* PdAuIn2 (P-3m1): r²SCAN electron-phonon resistivity at 300 K 8.9 μΩ·cm
* BiLuAg₂Te₄ (#10): CAM-B3LYP+SOC calculated band gap 2.09 eV
* Ru₂BaAsP (#107): PET-OMAD-S (machine-learned potential) stiffness matrix element C44 37.38 GPa, Poisson's ratio (Voigt–Reuss–Hill average) 0.267, longitudinal sound velocity v_l (polycrystalline) 4.443 km/s, transverse sound velocity v_t of the polycrystalline aggregate 2.503 km/s, Debye temperature derived from elastic moduli 305.4 K
* TiTaCd2 (P4/mmm): r2SCAN+rVV10 electronic density of states near the Fermi level (within about 0.2 eV) 0.631 states/eV per atom, avg. Fermi velocity v_F 4.798 10⁵ m/s, spin polarization ratio near the Fermi energy 1.28 %, highest spin magnetic moment among all atomic sites 1.095 μ_B
* HgMgSe₂ (#166): AFQMC cohesive energy (E_coh) 2.636 eV atom⁻¹
* Mg₄SbAs₇ (#1): PET-OMat-S (machine-learned potential) Voigt–Reuss–Hill shear modulus 17.74 GPa, isotropic Young's modulus in the Voigt–Reuss–Hill (VRH) scheme 46.42 GPa, maximum phonon frequency at Γ (simulation cell) 295.3 cm-1, energy of mixing ΔE_mix (reference states: MgSb₂ and MgAs₂, both in space group Pna21) 8.357 meV/atom, Poisson's ratio (Voigt–Reuss–Hill average) 0.308, longitudinal sound velocity v_l (polycrystalline) 4.219 km/s
* InAlZn₂Ag₂Se₆ (#1): PET-MAD-S 1.6 (machine-learned potential) heat of formation -0.69 eV atom⁻¹
* Au2Br3Cl (Pm), at 8 GPa: r2SCAN+D3(BJ) density 8.686 g cm⁻³, average nearest-neighbor distance ⟨d_NN⟩ 2.505 Å, smallest first-neighbour distance of bromine 2.527 Å, longest Br bond length in the first coordination shell 2.544 Å, dilatation ΔV/V -23.90 %
* Ta3WMo2 (P4/mmm): GGA-PBEsol calculated band gap 0.00 eV
* Hf2GeN4 (I-42d), +1.2% uniaxial strain along [001]: LDA E_strained − E_unstrained 1.369 meV/atom, axial stress under uniaxial loading (tensile positive) 3.069 GPa
* ZnPt₂Sc (#123): r2SCAN+SOC average volume per atom 15.9 Å³/atom
* Cu4SnSiS6 (Cm), -2.4% biaxial strain in the (001) plane: GGA-PBEsol (remark: without LO-TO splitting) highest Γ-point phonon frequency 532 cm-1
* Al₄GaSb₅ (#119): GGA-PBEsol effective mass of electrons 0.12 m0
* Al₂WTi₃ (#123): vdW-DF3-opt2 heat of formation -0.31 eV atom⁻¹
* In₄Si₃GeO₁₄ (#1): r2SCAN+D3(BJ) (remark: doubtful) directionally averaged hole effective mass (harmonic mean) 2.156 m0
* LiRbBr₂ (#71), +0.75% strain applied along the [100] axis: r²SCAN average volume per atom 31.6 Å³/atom [measured: unstrained LiRbBr2 (Cmcm): volume = 31.56 Å³/atom (diffraction)]
* ThAg₂Cs₂S₄ (#12): GGA-PBEsol low-frequency dielectric constant 11.8
* Na2LiRhH6 (P-3m1), -0.8% biaxial strain in the (0001) plane: PET-MAD-S 1.6 (machine-learned potential) (remark: without LO-TO splitting) highest Γ-point phonon frequency 1903 cm-1
* Al₂CuPS₂ (#119): GGA-PBEsol frequency of the lowest Γ-point optical mode (negative values denote imaginary frequencies) 83.82 cm-1
* LaSc2NSe2 (P-3m1): r²SCAN electronic density of states near the Fermi level (within about 0.2 eV) 0.404 states/eV per atom
* AlFe₂Si (#123): GGA-PBEsol Debye temperature derived from elastic moduli 689.7 K
* TiScMg (#107): PET-MAD-S 1.6 (machine-learned potential) average volume per atom 21.3 Å³/atom
* Al₃PtCu₂ (#65): GGA-PBEsol (remark: without LO-TO splitting) highest Γ-point phonon frequency 350 cm-1
* SrCuAg (P-6m2): PET-OMat-S (machine-learned potential) heat of formation -0.17 eV atom⁻¹